First-principles data

HSE06@PBE gives B1 NaH a calculated lowest direct bandgap of 5.816 eV. GW (G₀W₀@PBE) predicts that ordered MgCl₁.₅Br₀.₅ (P3m1) has a calculated lowest direct bandgap of 7.190 eV. GGA-PBE predicts that HgSiN₂ (I-42d) (P = 2.5 GPa) has a calculated lowest direct bandgap of 1.292 eV. PBEsol+D3(BJ) gives InKSe₂ (I-42d) (+2% (001) biaxial strain, out-of-plane dimension fixed) a calculated lowest direct bandgap of 1.248 eV. Experimentally, InKSe2 (C2/c) has a band gap of 2.71 eV (film, UV/visible spectroscopy). GGA-PBE gives AgO₄I (I-42m) (remark: doubtful: the gap is so narrow that the bands may be crossed or inverted) a calculated lowest direct bandgap of 0.730 eV. GW (G₀W₀@PBE) gives ordered In₀.₅Ga₀.₅N (P3m1) ([0001], [1-100] shear strain component = +1.2%) a calculated lowest direct bandgap of 0.950 eV. Experiment gives In0.5Ga0.5N (alloy, wurtzite, P63mc) a band gap of 1.75 eV (film, 295 K, optical absorption). GFN1-xTB (tight binding) gives GeC (P3m1) (-4.5% (0001) biaxial strain, out-of-plane dimension fixed) a calculated lowest direct bandgap of 3.697 eV. PBE0@PBE predicts that an atomically thin sheet of ZrSe₂ (uniaxially strained by +1.2% along a shortest lattice vector) has a calculated lowest direct bandgap of 2.704 eV. LDA (VWN) gives ordered Cd₀.₈Hg₀.₂Te (I-4) a calculated lowest direct bandgap of 0.202 eV. In experiments on Cd0.8Hg0.2Te (alloy, F-43m), the band gap is 1.05 eV (300 K, optical transmission). GW (G₀W₀@PBE) gives InGaP2 (P3m1) (+0.8% biaxial strain in the (0001) plane) a calculated lowest direct bandgap of 1.176 eV. In experiments on unstrained Ga0.5In0.5P (alloy, F-43m), the band gap is 1.9 eV (298 K, direct, random alloy (disordered Ga/In)). vdW-DF-cx gives 2H-WSe₂ ([1-100] axis strained uniaxially by -1.6%) a calculated lowest direct bandgap of 1.628 eV. In experiments on unstrained WSe2 (2H, P63/mmc), the smallest direct gap is 1.78 eV (single crystal, 117 K, A exciton series limit, n = 2 to 5, thickness above 200 nm, exciton absorption series). HSE06 hybrid DFT gives CdHg₂SeTe₂ (I-4m2) (at the lattice parameters of Hg₂ZnSeTe₂) a calculated lowest direct bandgap of 0.386 eV. AM05 predicts that rock-salt MgO has a calculated lowest direct bandgap of 4.562 eV. In experiments on it, the band gap is 7.5 eV (rocksalt, approximate value). HSE06@PBE predicts that cubic perovskite CdRbF₃ has a calculated lowest direct bandgap of 6.926 eV. HSE06 hybrid DFT gives TiSn3S7Se (P3m1) (-4.5% uniaxial strain along [11-20]) a calculated lowest direct bandgap of 0.387 eV. GGA-PBEsol predicts that ZrTiSr₂O₆ (P4/mmm) (P = 3 GPa) has a calculated lowest direct bandgap of 2.097 eV. GGA-PBEsol predicts that Bi₂YO₄Cl (P4/mmm) ([001] axis strained uniaxially by +1.5%) has a calculated lowest direct bandgap of 1.390 eV. HSE06+D3(BJ) gives VK₃O₄ (I-42m) a calculated lowest direct bandgap of 5.256 eV. HSE06 hybrid DFT predicts that Ga3Al2As4Sb (R3m) has a calculated lowest direct bandgap of 0.600 eV. HSE06 hybrid DFT predicts that hexagonal CrSi₂ has a calculated lowest direct bandgap of 1.458 eV. In experiments on CrSi2 (P6422), the smallest direct gap is 0.67 eV (optical absorption). HSE06 hybrid DFT predicts that an atomically thin sheet of GaAgBr₄ has a calculated lowest direct bandgap of 2.686 eV. GW (G₀W₀@PBE) gives B₂NP (P3m1) (under biaxial strain of -1% in the (11-20) plane) a calculated lowest direct bandgap of 1.847 eV. GW (G₀W₀@PBE) predicts that ZrSi₃O₈ (C222) has a calculated lowest direct bandgap of 6.765 eV. mBJ gives ordered CdS₀.₅Se₀.₅ (P-6m2) (under biaxial strain of +2.4% in the (0001) plane) a calculated lowest direct bandgap of 1.392 eV.